{"compound": "delta-AuSn", "system": "uniaxially strained by +1% along [1-100]", "experimental value": "unstrained AuSn (P63/mmc): volume 22.35 Å³/atom (diffraction)", "method": "HISS", "volume [A^3/atom]": 22.7}